First-principles data

MgHg4Se4Te (I-4m2), +3.6% biaxial strain in the (001) plane
functional: PBEsol
volume: 29.7 Å³ per atom

CrB-type SrSi (Cmcm)
functional: BEEF-vdW
volume: 27.7 Å³ per atom
measured: volume 27.64 Å³/atom (diffraction)

NbTa2 (Fd-3m)
functional: LDA
volume: 18.0 Å³ per atom

TaMo7 (P4/mmm)
functional: r2SCAN
volume: 15.9 Å³ per atom

B3Al2P2Sb3 (R3m)
functional: HSE06
volume: 19.0 Å³ per atom

CaLaIrGa (Amm2)
functional: r2SCAN
volume: 24.9 Å³ per atom

hexagonal close-packed Ag
functional: EAM (force field)
volume: 17.2 Å³ per atom
measured: volume 17.81 Å³/atom (diffraction)

IrSi2 (Pnnm)
functional: PBEsol
volume: 15.4 Å³ per atom

CdMg3S2Te2 (Pm)
functional: HSE06
volume: 28.4 Å³ per atom

InTeS (Cmcm)
functional: PET-OMAD-S (machine-learned potential)
volume: 25.8 Å³ per atom

Sr2CdAs2 (Cmc21)
functional: HISS
volume: 28.9 Å³ per atom
measured: volume 28.52 Å³/atom (150 K, diffraction)

Ca2CdZnTe4 (I-4)
functional: r2SCAN
volume: 37.5 Å³ per atom

Al4P2AsSb (Pmm2), at 0.5 GPa
functional: PBEsol
volume: 22.9 Å³ per atom

Os2O5 (C2/m)
functional: LDA
volume: 12.5 Å³ per atom

AgMnO2 (C2/m), -1% biaxial strain in the (100) plane
functional: r2SCAN
remark: not the ground state
volume: 12.4 Å³ per atom

Si5GeSn4 (R3m), at 2 GPa
functional: GFN1-xTB (tight binding)
volume: 25.7 Å³ per atom

NbW5Mo2 (I4/mmm)
functional: LDA
volume: 15.6 Å³ per atom

B8 MgTe, +1% biaxial strain in the (0001) plane
functional: AM05
volume: 26.3 Å³ per atom
measured: unstrained MgTe (P63mc): volume 33.00 Å³/atom (diffraction)

wurtzite GaAs (P63mc)
functional: MS-B86bl
volume: 23.4 Å³ per atom
measured: GaAs (F-43m): volume 22.59 Å³/atom (diffraction)

CdHg3Te4 (Amm2)
functional: HSE06
volume: 35.2 Å³ per atom

Cs2Na2SIBr (I4mm)
functional: PBEsol
volume: 38.6 Å³ per atom

Ag8In3Sn (Imm2)
functional: r2SCAN
volume: 19.2 Å³ per atom

Li2RuIn (F-43m)
functional: r2SCAN
volume: 15.4 Å³ per atom

Co2WAl (P4/mmm)
functional: r2SCAN
volume: 12.0 Å³ per atom